DFT results

- AgCsF6Na (P4/nmm): DFT (r2SCAN) (remark: the magnetic order is undecided) maximum atomic magnetic moment μ_max 0.39 μB, spontaneous magnetization 0.00 T, magnetic energy difference ΔE = E_other − EFM (lowest-energy other order) -0.5 meV per magnetic atom
- Na2CdGeSe4 (I-42m): r²SCAN+rVV10 magnetization M 0.0 μB/atom
- Cr2O6U (P-31m): r²SCAN+U ρ_calc 7.25 g/cc, energy relative to the most stable decomposition products -25 meV per atom [experiment: Cr2O6U (phase not stated): density 7.31 g/cm³ (calculated from X-ray cell, powder X-ray diffraction)]
- Cu5LuS4 (P21/m): DFT-PBE magnetization M 0.0 μB/atom
- Al3B2O20P5 (C2): DFT (r2SCAN) average volume per atom 13 Å^3/atom
- Li2PbF6 (P-31m): hybrid DFT (HSE06) magnetization M 0.0 μB/atom
- CuPYb (I41md): DFT (r2SCAN) magnetization M 0.1 μB/atom
- Ba2HfTe4 (Cmmm): r²SCAN+rVV10 average volume per atom 44 Å^3/atom
- BGeLiO4 (I-4): DFT (r2SCAN) average volume per atom 10 Å^3/atom [experiment: volume 9.99 Å³/atom (diffraction)]
- CsLu6S11Sb (Pm), gap: HSE06, wavelength: 589, thickness: 500: an independent-particle absorption spectrum (r²SCAN+rVV10, shifted to HSE06's gap) computed energy of the absorption threshold above the fundamental gap 0.09 eV, difference in optical absorption threshold between polarizations 0.47 eV, α(589 nm) 0.00 per μm, maximum theoretical power conversion efficiency (PCE) of a solar absorber layer 500 nm thick 16.0 %, n(589 nm) 2.73, Δn at 589 nm 0.078
- Rb2InAlH4 (Pmma): hybrid DFT (HSE06) computed energy band gap 1.4 eV
- BaF6Yb2 (P-62m): PBE0 average volume per atom 15 Å^3/atom
- ScMg2Ni7B2 (R-3m): DFT (r2SCAN) average volume per atom 12 Å^3/atom
- scheelite CaO4W: G₀W₀@r²SCAN (with r²SCAN's spin-orbit coupling added) computed min. direct gap (G0W0, incl. SOC) 6.52 eV, computed difference between the direct and fundamental band gaps (G0W0+SOC) 0.00 eV
- FeO3Zn (P-1): DFT (r2SCAN) formation enthalpy -1.5 eV/atom
- BNa3O3 (P-1): DFT (r2SCAN) formation enthalpy -2.1 eV/atom
- Ba3Hf2O7 (I4/mmm): HSE06 with spin-orbit coupling computed energy band gap 5.2 eV
- CuFeLaO5Sr (P2/m): r²SCAN+U magnetization M 0.0 μB/atom
- LiMgN (F-43m): DFT (r2SCAN) shear modulus G 91.5 GPa, Young's modulus 214 GPa
- BiEuLi (Pnma): r²SCAN+rVV10 maximum atomic magnetic moment μ_max 6.92 μB, spontaneous magnetization 1.00 T, magnetic energy difference ΔE = E_other − EFM (lowest-energy other order) 8 meV per magnetic atom
- Cl5INb2Te2 (P2): hybrid DFT (HSE06) computed energy band gap 1.7 eV
- RbSiF5 (Pna21): PBE0 average volume per atom 15 Å^3/atom
- CaGeO3 (R-3): DFT-PBE magnetization M 0.0 μB/atom
- F5MnNSr2 (C2/m): r²SCAN+U ρ_calc 4.87 g/cc, energy relative to the most stable decomposition products 365 meV per atom
- B1 LaS: DFT (r2SCAN) average volume per atom 26 Å^3/atom [experiment: volume 24.24 Å³/atom (diffraction)]
- CsF3Rb3 (Pm-3m): DFT (r2SCAN) maximum atomic magnetic moment μ_max 0.03 μB, spontaneous magnetization 0.05 T, modulus of the electron spin polarization P(EF) 10 %, magnetic energy difference ΔE = E_other − EFM (lowest-energy other order) 22 meV per magnetic atom
- C4Sc3Ta (Pm-3m): DFT (r2SCAN) average volume per atom 12 Å^3/atom
- CoS8Ti4 (C2/m): DFT (r2SCAN) average volume per atom 18 Å^3/atom
- cubic FeO3Sr (Pm-3m): PBE+U formation enthalpy -2.2 eV/atom
- TiFe2Si2 (Pbcm): DFT (r2SCAN) maximum atomic magnetic moment μ_max 2.13 μB, spontaneous magnetization 0.00 T, modulus of the electron spin polarization P(EF) 0.0 %, magnetic energy difference ΔE = E_other − EFM (lowest-energy other order) -57 meV per magnetic atom
- MnCoBe4 (F-43m): DFT (r2SCAN) formation enthalpy -0.3 eV/atom
- CsFeO2 (Ima2): hybrid DFT (HSE06) electronic band gap at the HSE06 level 4.81 eV